DFT results

SnIrO4 (I41md, No. 109) | PBE | theoretical E_gap 0.00 eV
Sb2SeTe2 (R3m), sheet, 1 layer | r²SCAN+rVV10 | theoretical E_gap 0.98 eV; vs observed: bulk Sb2SeTe2 (R-3m): band gap 0.34 eV (296 K, optical transmission)
WMoS3Te (P3m1), neutral S vacancy (site 1 of 3), 24-atom cell, from the pure elements | PBE+D3(BJ) | formation energy E_f 3.60 eV
Cr2Te3 (R-3, No. 148) | PBEsol | electronic DOS in a window of about ±0.2 eV centered on the Fermi energy 0.342 states/eV per atom | degree of spin polarisation around E_F 70.73 % | polycrystalline shear modulus in the Voigt-Reuss-Hill approximation 31.67 GPa | polycrystalline Young's modulus (Hill) 78.37 GPa | C11 92.07 GPa | C12 31.35 GPa
rock-salt ZrC (Fm-3m), (001) surface, 9.3 Å film | PBEsol | avg. NN distance r_NN 2.284 Å | slab thickness between the outermost nuclei 6.983 Å | minimum interatomic distance 2.239 Å
wurtzite LiF, O-for-F substitution, 1 in every 18 substituted | PBEsol | energy of substitution 4.48 eV
Mo3PtSSe4Te3 (Pm, No. 6) | rev-vdW-DF2 | V/N 22.5 A^3/atom
wurtzite AlN | PBE | a-axis length 3.136 Å | unit cell dimension c 5.028 Å | ρ 3.179 g/cm^3 | avg. NN distance r_NN 1.906 Å | minimum interatomic distance 1.906 Å; vs observed: a = 3.111, c = 4.978 Å (wurtzite, 298 K), density 3.255 g/cm³ (ceramic, 98-99.8% purity)